{"compound": "ZrTe3O8", "space_group": "#206", "method": "RPBE", "lattice parameter a [Å]": 11.931, "measured": "a = 11.308 Å (293 K, diffraction)"}
{"compound": "L12 ScPt3", "space_group": "Pm-3m", "method": "vdW-DF3-opt2", "lattice parameter a [Å]": 3.977, "measured": "a = 3.958 Å (ordered Cu3Au type)"}
{"compound": "thorium silicide (Th3Si2)", "space_group": "#127", "method": "AM05", "lattice parameter a [Å]": 7.751, "length of lattice vector c [Å]": 4.107, "measured": "a = 7.835, c = 4.154 Å (diffraction)"}
{"compound": "InHg7S6Cl5", "space_group": "#2", "method": "rev-vdW-DF2", "lattice parameter a [Å]": 7.485, "b lattice parameter [Å]": 10.505, "length of lattice vector c [Å]": 13.850, "unit-cell parameter α [°]": 109.15, "∠(a, c) [°]": 105.40, "interaxial angle gamma [°]": 93.27}
{"compound": "Yb", "space_group": "#225", "method": "HSE06 hybrid DFT", "lattice parameter a [Å]": 5.601, "measured": "a = 5.46 Å (fcc, 298 K)"}
{"compound": "lutetium silicide (LuSi)", "space_group": "#63", "method": "HSEsol", "lattice parameter a [Å]": 4.120, "b lattice parameter [Å]": 10.201, "length of lattice vector c [Å]": 3.735, "measured": "a = 4.15, c = 3.75 Å (on the paper's own axes)"}
{"compound": "alunite (KAl3S2O14H6)", "method": "HSE06 hybrid DFT", "lattice parameter a [Å]": 7.000, "length of lattice vector c [Å]": 17.556, "measured": "a = 6.96, c = 17.35 Å (alunite)"}
{"compound": "AlB2-type TaB2", "method": "r2SCAN0", "lattice parameter a [Å]": 3.089, "length of lattice vector c [Å]": 3.268, "measured": "a = 3.098, c = 3.225 Å (C32 (AlB2 type))"}
{"compound": "rhombohedral CsGeBr3", "space_group": "#160", "method": "HSE06 hybrid DFT", "lattice parameter a [Å]": 8.017, "length of lattice vector c [Å]": 10.217, "measured": "a = 7.899, c = 9.998 Å (powder X-ray diffraction)"}
{"compound": "Ni", "space_group": "Fm-3m", "method": "LAK", "lattice parameter a [Å]": 3.553, "measured": "a = 3.52 Å"}
{"compound": "cesium zinc tin selenide (Cs2ZnSn3Se8)", "space_group": "#19", "method": "RPBE", "remark": "it relaxed far from the starting structure", "lattice parameter a [Å]": 8.113, "b lattice parameter [Å]": 15.062, "length of lattice vector c [Å]": 19.380, "measured": "a = 7.815, b = 12.653, c = 18.375 Å (293 K, diffraction, on the paper's own axes)"}
{"compound": "scheelite WCaO4", "method": "HSE06 hybrid DFT", "lattice parameter a [Å]": 5.259, "length of lattice vector c [Å]": 11.406, "measured": "a = 5.26, c = 11.35 Å (scheelite)"}
{"compound": "cubic TiH2", "method": "HSE06 hybrid DFT", "lattice parameter a [Å]": 4.381, "measured": "a = 4.454 Å (CaF2 type)"}
{"compound": "RhGa3 intermetallic", "space_group": "#136", "method": "optB88-vdW", "lattice parameter a [Å]": 6.554, "length of lattice vector c [Å]": 6.708, "measured": "a = 6.481, c = 6.527 Å (powder XRD)"}
{"compound": "Cs2AgVS4", "space_group": "Fddd", "method": "PBE0", "lattice parameter a [Å]": 5.885, "b lattice parameter [Å]": 14.221, "length of lattice vector c [Å]": 24.613, "measured": "a = 5.846, b = 13.943, c = 24.241 Å (diffraction, on the paper's own axes)"}
{"compound": "rhenium oxide (Re2O7)", "space_group": "#19", "method": "r2SCAN meta-GGA", "lattice parameter a [Å]": 5.476, "b lattice parameter [Å]": 12.582, "length of lattice vector c [Å]": 15.364, "measured": "a = 5.448, b = 12.508, c = 15.196 Å (diffraction, on the paper's own axes)"}
{"compound": "Mg2Cu intermetallic", "space_group": "#70", "method": "MS2", "lattice parameter a [Å]": 5.229, "b lattice parameter [Å]": 8.926, "length of lattice vector c [Å]": 18.175, "measured": "a = 5.29, c = 18.33 Å (on the paper's own axes)"}
{"compound": "NiSO4·H2O", "space_group": "#15", "method": "vdW-DF-cx", "lattice parameter a [Å]": 6.719, "b lattice parameter [Å]": 7.684, "length of lattice vector c [Å]": 7.372, "∠(a, c) [°]": 117.07, "measured": "a = 6.829, b = 7.605, c = 7.463 Å (monoclinic kieserite type (alpha), single crystal, 293 K, C2/c setting, single-crystal XRD, on the paper's own axes)"}
{"compound": "BaHo2CuO5", "space_group": "Pnma", "method": "DFT (PBEsol)", "lattice parameter a [Å]": 12.025, "b lattice parameter [Å]": 5.598, "length of lattice vector c [Å]": 7.063, "measured": "a = 12.182, b = 5.663, c = 7.134 Å (diffraction, on the paper's own axes)"}
{"compound": "grossite (Al4CaO7)", "method": "r2SCAN0", "lattice parameter a [Å]": 12.802, "b lattice parameter [Å]": 8.835, "length of lattice vector c [Å]": 5.422, "∠(a, c) [°]": 106.66, "measured": "a = 12.894, b = 8.89, c = 5.449 Å (powder, X-ray diffraction, on the paper's own axes)"}
{"compound": "fluorite-type LaH2", "space_group": "#225", "method": "MS2", "lattice parameter a [Å]": 5.631, "measured": "a = 5.663 Å (cubic, 0 K)"}
{"compound": "potassium niobium oxide (KNb3O8)", "space_group": "#63", "method": "rVV10", "lattice parameter a [Å]": 3.833, "b lattice parameter [Å]": 21.304, "length of lattice vector c [Å]": 9.018, "measured": "a = 3.799, b = 21.16, c = 8.903 Å (diffraction, on the paper's own axes)"}
{"compound": "Sm-211 (CuSm2BaO5)", "method": "DFT (PBEsol)", "lattice parameter a [Å]": 12.280, "b lattice parameter [Å]": 5.716, "length of lattice vector c [Å]": 7.247, "measured": "a = 12.405, b = 5.744, c = 7.283 Å (diffraction, on the paper's own axes)"}
{"compound": "sodium iron oxide (NaFeO2)", "space_group": "#33", "method": "r2SCAN+U", "lattice parameter a [Å]": 5.693, "b lattice parameter [Å]": 7.106, "length of lattice vector c [Å]": 5.373, "measured": "a = 5.672, b = 7.136, c = 5.377 Å (diffraction, on the paper's own axes)"}